Computed values

* zinc-blende HgSe (F-43m): DFT-PBEsol bulk elastic modulus 51 GPa [experiment: bulk modulus 50 GPa]
* KMgBiH6 (P3m1): DFT (r2SCAN) bulk elastic modulus 10 GPa
* PbCa$_{2}$F$_{6}$ (P$\bar{3}$m1, no. 164): PET-MAD-S 1.6 (machine-learned potential) bulk elastic modulus 79 GPa
* Na4BaS2Br2 (P4/mmm): DFT-PBEsol (remark: doubtful: the cell is unstable against strain in DFT) bulk elastic modulus 22 GPa
* TiSiO$_{4}$ (Cmmm, no. 65): DFT-PBE bulk elastic modulus 235 GPa
* IrRu$_{2}$Ni (P$\bar{6}$m2, no. 187): PET-OMat-S (machine-learned potential) bulk elastic modulus 276 GPa
* B1 LaTe: DFT-PBEsol bulk elastic modulus 63 GPa [experiment: bulk modulus 60.6 GPa]
* GaAs (Pa$\bar{3}$, no. 205), on the lattice of InAs: DFT (r2SCAN) bulk elastic modulus 20 GPa [experiment: unstrained GaAs (F-43m): bulk modulus 75.4 GPa (single crystal, 298 K, from single-crystal elastic constants)]
* LaLuO$_{3}$ (P6$_{3}$/mmc, no. 194): DFT-PBEsol bulk elastic modulus 140 GPa
* NbTi$_{3}$Si$_{8}$ (Pmm2, no. 25): PET-OMAD-S (machine-learned potential) bulk elastic modulus 138 GPa
* Al4As3P (P-43m): r²SCAN+D3(BJ) bulk elastic modulus 83 GPa
* C15 CaPd$_{2}$: DFT (r2SCAN) bulk elastic modulus 105 GPa
* ordered HgS$_{0.25}$Se$_{0.5}$Te$_{0.25}$ (Pm, no. 6): Stillinger-Weber (force field) bulk elastic modulus 52 GPa
* ordered Ta$_{0.5}$Nb$_{0.5}$ (Cmmm, no. 65), on the lattice of TaMo: SevenNet-l3i5 (machine-learned potential) bulk elastic modulus 234 GPa
* SnAs (Fm$\bar{3}$m, no. 225), on the lattice of SnSb: PET-OMat-S (machine-learned potential) bulk elastic modulus 22 GPa
* ordered Cu$_{3}$CrO$_{4}$Br$_{0.5}$Cl$_{0.5}$ (P4mm, no. 99): PET-OMat-S (machine-learned potential) bulk elastic modulus 122 GPa